Simulation summary

PET-OMAD-S (machine-learned potential) run on MoTa3 [No. 123], (001) biaxial strain, ε∥ = -2.25%, ε⊥ = 0 finished: frequency of the lowest Γ-point optical mode (negative values denote imaginary frequencies) = 118.3 cm⁻¹
PBE+D3(BJ) run on K2CaH2Cl2 [P4/mmm] finished: heat of formation = -1.4 eV/atom
PBE+D3(BJ) run on tantalum ditelluride [No. 166] finished: cell parameter a = 3.615 Å, lattice parameter c = 20.56 Å, calculated density = 9.336 g cm⁻³, average nearest-neighbor distance ⟨dNN⟩ = 2.789 Å, minimum distance from Te to its nearest neighbors = 2.789 Å, distance from tellurium to the furthest atom in its first coordination sphere = 2.789 Å [lab value: density = 9.4 g/cm³ (rhombohedral)]
HSE06@PBE run on SnSi3O8 [No. 10], +0.75% uniaxial deformation along [001] finished: calculated min. direct gap = 4.950 eV
SCAN run on VPbO3 [No. 221], at the lattice parameters of PbSbO3 finished: electronic density of states near the Fermi level (within about 0.2 eV) = 0.438 states/eV per atom, spin polarization near the Fermi level = 100 %, maximum local spin moment = 1.210 μ_B
DFT (PBE) run on Ni2Pt3Fe [No. 47] finished: maximum local spin moment = 3.005 μ_B
DFT (PBE) run on Zn6S3SeTe2 [P3m1], +0.8% biaxial strain in the (0001) plane finished: average electron effective mass = 0.14 m_e
DFT (r2SCAN) run on dilead molybdate [No. 12], +2% uniaxial deformation along [010] finished: cell parameter a = 14.13 Å, unit-cell edge length b = 5.937 Å, lattice parameter c = 7.342 Å, calculated density = 6.949 g cm⁻³, average nearest-neighbor distance ⟨dNN⟩ = 1.979 Å, minimum distance from O to its nearest neighbors = 1.768 Å [lab value: Pb2MoO5 (C2/m): a = 14.222, b = 5.785, c = 7.326 Å (single crystal, single-crystal X-ray diffraction, on the paper's own axes); unstrained Pb2MoO5 (C2/m): density = 7.1 g/cm³ (single crystal)]
GW (G0W0@PBE) run on AlInN2 [No. 115] finished: calculated band-gap energy = 2.0 eV [lab value: Al0.5In0.5N (alloy, wurtzite, P63mc): optical gap = 2.56 eV (film, sputtered on sapphire, degenerate n-type 10^20-10^21 cm-3, Burstein-Moss shifted)]
DFT (r2SCAN) run on MoNb2ZrN4 [No. 8] finished: heat of formation = -1.1 eV/atom
MACE-MPA-0 (machine-learned potential) run on wurtzite aluminum phosphide [No. 186], (0001) biaxial strain, ε∥ = +2%, ε⊥ = 0 finished: total energy per atom referenced to zero strain = 10.99 meV/atom, average in-plane stress (σxx + σyy)/2 (tensile > 0) = 4.068 GPa
DFT (PBE) run on W2ZnCaO8 [No. 3] finished: heat of formation = -2.3 eV/atom
CHGNet 0.3.0+D3(BJ) (machine-learned potential) run on boron thiophosphate [No. 23], (001) biaxial strain, ε∥ = +3.6%, ε⊥ = 0 (remark: doubtful: it relaxed to a cell whose proportions differ from the given one's by over 8%; without LO-TO splitting) finished: highest Γ-point phonon frequency = 592 cm⁻¹
PBE+D3(BJ) run on antimony sulfide [No. 166], -0.75% (0001) biaxial strain finished: strain perpendicular to the (0001) plane = 0.735 %
DFT (PBEsol) run on WC-type molybdenum monocarbide finished: cell volume per atom = 10 Å³/atom
DFT (PBEsol) run on zincblende gallium antimonide, at the lattice parameters of GaBi finished: average nearest-neighbor distance ⟨dNN⟩ = 2.742 Å, mean distance d_avg of the 4 nearest atoms from the Sb site = 2.742 Å
PBE+D3(BJ) run on potassium lanthanum fluoride [No. 187], at the lattice parameters of AgLaF4 finished: calculated band-gap energy = 4.8 eV
DFT (PBE) run on AlGaAg2O4 [No. 187] finished: cell volume per atom = 12 Å³/atom
DFT (r2SCAN) run on CoTa [No. 221] finished: electronic density of states near the Fermi level (within about 0.4 eV) = 0.433 states/eV per atom, maximum local spin moment = 1.633 μ_B
MACE-MPA-0 (machine-learned potential) run on 4H-Ag [P63/mmc], +1.5% uniaxial strain along [1-100] finished: cell volume per atom = 18 Å³/atom [lab value: unstrained Ag (P63/mmc): volume = 18.04 Å³/atom (diffraction)]
TPSS run on MnFeBiSrO6 [No. 146] (remark: doubtful: it includes the strain energy of another functional's geometry) finished: heat of formation = -1.8 eV/atom
MACE-MPA-0 (machine-learned potential) run on chromium(III) telluride [No. 148], -0.5% (11-20) biaxial strain finished: cell volume per atom = 26 Å³/atom [lab value: unstrained Cr2Te3 (P-31c): volume = 24.27 Å³/atom (diffraction)]
DFT (PBEsol) run on AlGaIn2S6 [No. 187], at p = 2 GPa finished: cell volume per atom = 20 Å³/atom
DFT (r2SCAN) run on half-Heusler NiMnSb [F-43m], at 15 GPa finished: calculated band-gap energy = 0.0 eV [lab value: NiMnSb (C1_b half-Heusler, F-43m) at ambient pressure: band gap = 0 eV (metallic, no gap)]